Simulation summary

Compound & Space group & Case & Functional & Remark & Result & experiment \\
\hline
half-Heusler MnPtSn & F-43m & - & r2SCAN+rVV10 & - & mean density of states in a window of roughly ±0.4 eV centred on E$_F$ 0.523 states/eV per atom; near-E$_F$ spin polarization -16.59 %; largest local magnetic moment (spin contribution) 4.025 Bohr magnetons & ordered moment 3.52 μB (cubic half-Heusler, for Mn, 2 K, powder neutron diffraction) \\
rhombohedral Pt$_4$Ni$_3$ & R3 & neutral Ni monovacancy (VNi), cell size N$_{atoms}$ = 28 & DFT-r2SCAN & - & mean density of states in a window of roughly ±0.4 eV centred on E$_F$ 1.038 states/eV per atom; near-E$_F$ spin polarization -49.87 %; net spin magnetic moment per cell 15.59 Bohr magnetons; largest local magnetic moment (spin contribution) 1.036 Bohr magnetons & - \\
MgSc2Hf & P4/mmm & neutral Mg-on-Sc antisite, 48-atom cell & mBEEF & - & mean density of states in a window of roughly ±0.4 eV centred on E$_F$ 0.936 states/eV per atom & - \\
Ba2PdCuP2 & P-6m2 & neutral Ba vacancy, 24-atom cell & N12 & doubtful & mean density of states in a window of roughly ±0.4 eV centred on E$_F$ 0.535 states/eV per atom & - \\
Pd6AuSn12 & R-3 & neutral Au interstitial, 38-atom cell & r2SCAN+rVV10 & doubtful & mean density of states in a window of roughly ±0.4 eV centred on E$_F$ 0.422 states/eV per atom & - \\
W2TiSi2C5 & R3m & neutral Si vacancy (site 2 of 2), 40-atom cell & DFT-HSE06 & - & mean density of states in a window of roughly ±0.4 eV centred on E$_F$ 0.238 states/eV per atom & - \\
tetragonal La$_2$Ag$_3$Zn$_4$In & P-4m2 & - & BEEF-vdW & - & mean density of states in a window of roughly ±0.4 eV centred on E$_F$ 0.719 states/eV per atom & - \\
Sc4BiSe3 & Pmmm & neutral Bi-on-Sc antisite (site 3 of 3), 32-atom cell & optPBE-vdW & - & mean density of states in a window of roughly ±0.4 eV centred on E$_F$ 0.611 states/eV per atom & - \\
rhombohedral LiIrPb$_2$O$_6$ & R3 & substitutional Bi on the Pb site (BiPb) (site 2 of 2), 1/8 substitution & DFT-PBEsol & - & mean density of states in a window of roughly ±0.4 eV centred on E$_F$ 0.390 states/eV per atom & - \\
cubic TaWCr$_2$ & Fm-3m & neutral Cr monovacancy (VCr), cell size N$_{atoms}$ = 32 & BEEF-vdW & - & mean density of states in a window of roughly ±0.4 eV centred on E$_F$ 0.764 states/eV per atom & - \\
hexagonal Ti$_3$AlC$_2$ & P6$_3$/mmc & substitutional Sn on the Ti site (SnTi) (3-fold site), 1/24 substitution & r2SCAN+rVV10 & - & mean density of states in a window of roughly ±0.4 eV centred on E$_F$ 0.295 states/eV per atom & - \\
orthorhombic TaRuP & Pnma & substitutional Ir on the Ru site (IrRu), 1/8 substitution & DFT-r2SCAN & - & mean density of states in a window of roughly ±0.4 eV centred on E$_F$ 0.329 states/eV per atom & - \\
Nb2Cr3Co & R-3m & neutral Co-on-Nb antisite, 24-atom cell & DFT-r2SCAN & - & mean density of states in a window of roughly ±0.4 eV centred on E$_F$ 0.951 states/eV per atom; near-E$_F$ spin polarization -5.72 %; net spin magnetic moment per cell 12.13 Bohr magnetons; largest local magnetic moment (spin contribution) 1.856 Bohr magnetons & - \\
TiPt3Si3Ge & Pm & neutral Ge-on-Si antisite (next to 5 Pt, 2 Si and 1 Ti), 32-atom cell & DFT-r2SCAN & - & mean density of states in a window of roughly ±0.4 eV centred on E$_F$ 0.457 states/eV per atom & - \\
rhombohedral TaMo$_7$ & R-3m & substitutional W on the Mo site (WMo) (site 2 of 4), 1/28 substitution & DFT-r2SCAN & - & mean density of states in a window of roughly ±0.4 eV centred on E$_F$ 0.487 states/eV per atom & - \\
DyRu₃B₂ & P6/mmm, no. 191 & - & HISS & - & mean density of states in a window of roughly ±0.4 eV centred on E$_F$ 0.303 states/eV per atom; near-E$_F$ spin polarization 17.69 %; largest local magnetic moment (spin contribution) 5.180 Bohr magnetons & - \\
tetragonal YScSe$_2$ & P4/mmm & neutral Se on the Sc site (SeSc), cell size N$_{atoms}$ = 32 & r2SCAN+D3(BJ)-ATM+SOC & - & mean density of states in a window of roughly ±0.4 eV centred on E$_F$ 0.506 states/eV per atom & - \\
Y3Si2 & P4/mbm & Al substituting for Si, 6.25% Al & MS-PBEl & - & mean density of states in a window of roughly ±0.4 eV centred on E$_F$ 0.765 states/eV per atom & - \\
CaIn2Ga2 & I4/mmm & neutral In vacancy, 25-atom cell & r2SCAN+D3(BJ)-ATM & - & mean density of states in a window of roughly ±0.4 eV centred on E$_F$ 0.290 states/eV per atom & - \\
triclinic La$_3$Zn$_8$GaIn$_3$ & P-1 & pair arrangement: intermediate & DFT (LDA) & - & mean density of states in a window of roughly ±0.4 eV centred on E$_F$ 0.412 states/eV per atom & - \\
D019 WIr$_3$ & - & - & DFT (LDA) & - & mean density of states in a window of roughly ±0.4 eV centred on E$_F$ 0.563 states/eV per atom & - \\
tetragonal Ag$_2$CuSbTe$_4$ & I-42m & - & OFR2 & - & mean density of states in a window of roughly ±0.4 eV centred on E$_F$ 0.468 states/eV per atom & - \\
Pd2Si & P-62m & Mn substituting for Si (site 1 of 2), 16.7% Mn & HISS & - & mean density of states in a window of roughly ±0.4 eV centred on E$_F$ 0.232 states/eV per atom; near-E$_F$ spin polarization 2.38 %; net spin magnetic moment per cell 4.942 Bohr magnetons; largest local magnetic moment (spin contribution) 4.512 Bohr magnetons & - \\
cubic CaYAgAl & F-43m & neutral Y monovacancy (VY), cell size N$_{atoms}$ = 32 & HSE12 & - & mean density of states in a window of roughly ±0.4 eV centred on E$_F$ 0.433 states/eV per atom & - \\
Sc4SbTeSeS & P2/m & - & DFT (LDA) & - & mean density of states in a window of roughly ±0.4 eV centred on E$_F$ 0.468 states/eV per atom; max. Γ phonon freq. (computed cell) 342.6 cm-1 & - \\
triclinic NiCu$_7$Zn$_4$ & P-1 & - & HSE12s & - & mean density of states in a window of roughly ±0.4 eV centred on E$_F$ 0.234 states/eV per atom & - \\
trigonal Y$_3$CuAl$_3$Si$_2$ & P31m & substitutional Ga on the Al site (GaAl), 1/9 substitution & DFT-r2SCAN & - & mean density of states in a window of roughly ±0.4 eV centred on E$_F$ 0.384 states/eV per atom & - \\
tetragonal Y$_2$Pd$_3$ZnSi$_4$ & P-4m2 & substitutional Ag on the Pd site (AgPd) (4-fold site), 1/12 substitution & HISS & - & mean density of states in a window of roughly ±0.4 eV centred on E$_F$ 0.257 states/eV per atom & - \\
orthorhombic Ni$_3$CuAl$_4$ & Pmmm & - & r2SCAN+rVV10 & - & mean density of states in a window of roughly ±0.4 eV centred on E$_F$ 0.327 states/eV per atom & - \\
Cu3AsS2Se2 & C2 & P substituting for As, 1 in 4 & vdW-DF2 & - & mean density of states in a window of roughly ±0.4 eV centred on E$_F$ 0.534 states/eV per atom & - \\
monoclinic Ta$_4$Mo$_4$S$_2$Se$_{13}$I & Cm & - & optB88-vdW & - & mean density of states in a window of roughly ±0.4 eV centred on E$_F$ 0.456 states/eV per atom & - \\
monoclinic Zr$_4$Ta$_2$SiC$_4$ & C2/m & - & SCAN & - & mean density of states in a window of roughly ±0.4 eV centred on E$_F$ 0.316 states/eV per atom & - \\